Computed values

With DFT-r2SCAN, we obtain for BaYCu2Si2 [P-3m1] a density of 5.250 g cm⁻³, a nearest-neighbor distance averaged over all atoms of 2.709 Å, a unit-cell parameter a of 4.267 Å, a unit cell dimension c of 8.214 Å and an average distance from the Si site to its 3 nearest neighbors of 2.465 Å.

Calculations on TiSi2O6 [C2] (under +5.4% shear between [001] and [010]) with DFT-PBEsol yield a hole effective mass m_h* harmonically averaged over directions of 2.345 m₀, a ΔE vs. the undeformed cell of 2.863 meV/atom and a τ of 1.219 GPa.

Calculations on Na2ThSb2 [P-3m1] with DFT-HSE06 yield a unit-cell parameter a of 4.755 Å, a unit cell dimension c of 8.054 Å, a density of 5.492 g cm⁻³, a nearest-neighbor distance averaged over all atoms of 3.098 Å, a min. Na–1NN distance of 3.068 Å and a longest Na bond length in the first coordination shell of 3.368 Å.

Calculations on beta-boric oxide with DFT-PBEsol yield a relative energy E_rel (reference: P3121 structure) of -41.65 meV/atom.

Calculations on C13H12N2O2 [P-1] (at p = 2 GPa) with DSH yield a calculated E_gap of 4.9 eV.

With DFT-HSE06, we obtain for Na2AlH5 [P4/mmm] a calculated E_gap of 2.9 eV.

With DFT-PBEsol, we obtain for HfV2N3 [P21/m] (on the lattice of HfTi2N3) a bulk modulus K of 220 GPa.

With PET-OMat-S (machine-learned potential), we obtain for YCoGeSi [Cmcm] a formation enthalpy of -0.8 eV per atom.

Calculations on RbKCdO2 [I4mm] (+3% biaxial strain in the (001) plane) with DFT-HSE06 yield an ε_⊥ (normal to the (001) plane) of -1.418 %.

With DFT-HSE06, we obtain for ordered Zr0.5Ti0.5Ag4 [C2/m] a density of electronic states g(E) within roughly 0.2 eV on either side of the Fermi level of 0.425 states/eV per atom.

With DFT-PBEsol, we obtain for K2MgCoH6 [P-3m1] an elastic modulus C33 of 113.0 GPa, an elastic modulus C44 of 10.81 GPa, a Poisson's ratio (Voigt–Reuss–Hill average) of 0.217, an aggregate compressional wave velocity V_P of 4.627 km/s, a transverse sound velocity v_t of the polycrystalline aggregate of 2.781 km/s and an elastic-constant Debye temperature T_D of 382.6 K.

In the lab, IrGe (orthorhombic MnP-type, Pnma) shows a = 5.605, b = 3.484, c = 6.296 Å (Pnma setting, single crystal X-ray diffraction, on the paper's own axes). Calculations on IrGe [Pnma] (at 3 GPa) with DFT-r2SCAN yield a unit-cell parameter a of 5.563 Å, a unit-cell edge length b of 3.552 Å, a unit cell dimension c of 6.248 Å, a density of 14.25 g cm⁻³, a nearest-neighbor distance averaged over all atoms of 2.476 Å and a min. Ge–1NN distance of 2.476 Å.

With r2SCAN+rVV10, we obtain for Ti3MoSe8 [P-3m1] a cell volume per atom of 22 Å³/atom.

With DFT-PBEsol, we obtain for CaCuAuGeS4 [C2] a density of 5.122 g cm⁻³, a nearest-neighbor distance averaged over all atoms of 2.348 Å, a unit-cell parameter a of 8.959 Å, a unit-cell edge length b of 7.292 Å, a unit cell dimension c of 6.557 Å and a lattice angle β of the conventional cell of 130.6 deg.

Calculations on Fe4Co2PdNi [P4mm] (at 2 GPa) with DFT-PBEsol yield a density of electronic states g(E) within roughly 0.2 eV on either side of the Fermi level of 0.945 states/eV per atom, a spin polarisation in the vicinity of the Fermi level of -67.96 % and a largest single-site spin moment (m_max) of 2.809 μ_B.

Calculations on Mn5Pt [Cmmm] (+1.12% shear strain between [001] and [100]) with DFT-HSE06 (remark: doubtful: the result may have an error that comes from the set-up or the analysis) yield a largest single-site spin moment (m_max) of 3.990 μ_B.

With DFT-r2SCAN, we obtain for Sc3GaO [Pmmm] a cell volume per atom of 17 Å³/atom.

Calculations on TiCuAl2 [P4/mmm] with MACE-MPA-0 (machine-learned potential) (remark: doubtful: it relaxed to a cell whose proportions differ from the given one's by over 8%) yield a G_VRH of 62.19 GPa, a Young's modulus E in the Hill approximation of 160.4 GPa, an elastic modulus C11 of 207.1 GPa, an elastic modulus C12 of 61.93 GPa, an elastic modulus C13 of 107.6 GPa and an elastic modulus C33 of 174.3 GPa.

Calculations on La2CuAu3Sb4 [P-4m2] with DFT-r2SCAN yield a cell volume per atom of 25 Å³/atom.

Calculations on SrZnTi2N4 [P4mm] with DFT-HSE06 yield a calculated lowest direct band-gap energy E_dir of 1.375 eV.

Calculations on ordered GeS0.8Se1.2 [P3m1] with r2SCAN+D3(BJ) yield a cell volume per atom of 22 Å³/atom.

With DFT-r2SCAN, we obtain for Au2Mn [I4/mmm] a cell volume per atom of 17 Å³/atom.

With DFT-PBEsol, we obtain for Ba3MgTa2O9 [P-3m1] an electron effective mass m* of 0.68 m₀.

With OFR2, we obtain for SrPb2Te3 [P-3m1] (at the lattice parameters of SrSn2Te3) an electron effective mass m* of 0.19 m₀.